Simulation summary

## Ca13Pb2Ti15Tc2O48 (space group P1), pH: 7
a Pourbaix diagram (r2SCAN, with tabulated energies of ions and oxides) results
Gibbs free energy relative to the stable Pourbaix phases at 1.23 V and pH 7: 0.22 eV/atom
atomic fraction lost to dissolution or gas evolution at pH 7 and 1.23 V (excluding O and H): 47 %
Pilling–Bedworth ratio for the O-containing solids formed at pH 7 and 1.23 V: 0.6

## tetragonal Fe2CoO4 (space group P4122)
r2SCAN+U results
theoretical density: 5.26 g/cm3
ΔE vs. competing phases: -34 meV per atom
measured: Fe2CoO4 (spinel, Fd-3m): density = 5.3 g/cm³